| formula | symmetry | system | functional | remark | result | experiment |
|---|---|---|---|---|---|---|
| hexagonal Bi2ScAlO6 | P-6m2 | - | PBEsol | - | elastic Debye temperature 366.9 K | - |
| NbMo2 | I4/mmm | - | SevenNet-0 (machine-learned potential) | - | elastic constant C44 37.84 GPa; Poisson's ratio (Hill average) 0.427; longitudinal speed of sound in a polycrystal 5.338 km/s; transverse speed of sound in a polycrystal 1.907 km/s; elastic Debye temperature 252.2 K | - |
| cubic CsMoF3 | Pm-3m | in the CsMnF3 lattice | PBE | doubtful | density of states within about 0.4 eV of the Fermi level 0.771 states/eV per atom | - |
| tetragonal ordered In0.5Ga0.5S | P4/mmm | - | PET-MAD-S 1.6 (machine-learned potential) | - | elastic constant C44 24.10 GPa | - |
| trigonal ordered Sn0.25Si0.75 | P3 | - | GFN1-xTB (tight binding) | - | volume 24 Å³ per atom | - |
| orthorhombic ordered AlSb0.25As0.75 | Pmm2 | - | PBE+D3(BJ) | - | lowest optical phonon at the zone centre (negative if imaginary) 66.54 cm⁻¹ | - |
| YTlOSe | Pmm2 | +1.6% biaxial strain in the (010) plane | PBEsol | - | energy relative to the unstrained cell 2.401 meV/atom; mean in-plane stress, positive in tension 0.921 GPa | - |
| monoclinic LuYTa2O8 | C2 | - | r2SCAN | without LO-TO splitting | top optical phonon 822 cm⁻¹ | - |
| NaBiS2 | R-3m | +0.8% biaxial strain in the (0001) plane | LDA | doubtful | hole mass (harmonic mean over directions) 0.728 m_e | - |
| tetragonal ordered Ba0.5Sr0.5TiO3 | P4mm | +1.6% [110] uniaxial strain | PBEsol | - | volume 12 Å³ per atom | - |
| Mn2PdZn | P4/mmm | - | PBE | not the ground state | bulk modulus 106 GPa | - |
| monoclinic ordered AuInSe0.5S1.5 | C2 | - | r2SCAN | - | theoretical smallest direct gap 1.816 eV | - |
| monoclinic Ba2LaNbO6 | C2/m | (010) in-plane biaxial strain of -2.4% | PBEsol | - | hole mass (harmonic mean over directions) 1.328 m_e; energy relative to the unstrained cell 14.04 meV/atom; mean in-plane stress, positive in tension -6.141 GPa | - |
| rhombohedral InAlO3 | R3c | - | PBEsol | - | lattice constant a 5.150 Å; lattice constant c 13.34 Å; density 6.172 g/cm³; mean distance to the nearest neighbour 1.935 Å | - |
| TaCuAl10 | R-3 | -2% uniaxial strain along [0001] | EAM (force field) | doubtful: it relaxed to a cell whose proportions differ from the given one's by over 8% | energy relative to the unstrained cell 1.969 meV/atom; uniaxial stress, positive in tension -1.938 GPa | - |
| monoclinic Ag5NiSn2 | Pm | - | PBEsol | - | mean distance from the Ni site to its 12 nearest neighbours 2.868 Å | - |
| rhombohedral ordered GaP0.5Sb0.5 | R-3m | - | MACE-MPA-0 (machine-learned potential) | - | volume 20 Å³ per atom | - |
| wolframite NiWO4 | - | +1% [100] uniaxial strain | PBEsol | not the ground state | volume 10 Å³ per atom | unstrained NiWO4 (P2/c): volume = 10.65 Å³/atom (diffraction) |
| Sc2GaAlO6 | R3 | - | PBE | - | lattice constant a 5.147 Å; lattice constant c 13.89 Å; density 4.417 g/cm³; mean distance to the nearest neighbour 1.963 Å | - |
| orthorhombic ordered Mg0.25Cd0.25Zn0.5O | Amm2 | (001) in-plane biaxial strain of -2.4% | MS2 | - | hole mass (harmonic mean over directions) 0.503 m_e | - |
| wurtzite ZnTe | - | -2% [0001] uniaxial strain | bond-order (force field) | - | volume 27 Å³ per atom | unstrained ZnTe (P63mc): volume = 27.59 Å³/atom (diffraction) |
| monoclinic ordered Hf0.5Ti0.5Si | P21/m | (001) in-plane biaxial strain of +2.4% | r2SCAN | doubtful | energy relative to the unstrained cell 16.00 meV/atom | - |
| monoclinic ScAlO3 | Cc | - | PBE | - | theoretical band gap 4.2 eV | - |
| Pr2TiCoO6 | Fm-3m | - | SevenNet-l3i5 (machine-learned potential) | - | longitudinal speed of sound in a polycrystal 5.330 km/s; transverse speed of sound in a polycrystal 2.406 km/s; elastic Debye temperature 351.7 K | - |
| orthorhombic BAl6PAs6 | Imm2 | - | PET-MAD-S 1.6 (machine-learned potential) | - | shear modulus (Hill average) 46.92 GPa; Young's modulus (Hill average) 116.4 GPa; Poisson's ratio (Hill average) 0.240; Vickers hardness (empirical estimate) 7.084 GPa; longitudinal speed of sound in a polycrystal 6.128 km/s; transverse speed of sound in a polycrystal 3.583 km/s | - |
| hexagonal Li3P | - | (0001) in-plane biaxial strain of +1% | PBEsol | - | energy relative to the unstrained cell 1.058 meV/atom; mean in-plane stress, positive in tension 1.175 GPa | - |
| orthorhombic LaTaSe4 | Cmc21 | at a pressure of 1.5 GPa | r2SCAN | - | volume 26 Å³ per atom | - |
| monoclinic NbWMo2S8 | Cm | at a pressure of 1.5 GPa | PBE+D3(BJ) | - | lattice constant a 24.13 Å; lattice constant b 3.178 Å; lattice constant c 5.510 Å; density 5.855 g/cm³; mean distance to the nearest neighbour 2.404 Å; shortest distance from Mo to its first shell of neighbours 2.399 Å | - |
| orthorhombic NaMnPbO4 | Cmcm | - | PBE+U | - | volume 16 Å³ per atom | - |
| trigonal SrSn2Si2 | P-3m1 | in the SrAl2Si2 lattice | PBE | - | mean distance to the nearest neighbour 2.666 Å; mean distance from the Sn site to its 4 nearest neighbours 2.649 Å | - |
| tetragonal IrRhAl2 | P4/mmm | (001) in-plane biaxial strain of -1% | r2SCAN | - | density of states within about 0.2 eV of the Fermi level 0.298 states/eV per atom; mean Fermi velocity 4.336 10⁵ m/s; energy relative to the unstrained cell 3.188 meV/atom; mean in-plane stress, positive in tension -3.612 GPa | - |
| trigonal Mn2BiCl | P3m1 | at a pressure of 6 GPa | PET-OMat-S (machine-learned potential) | - | volume 18 Å³ per atom | - |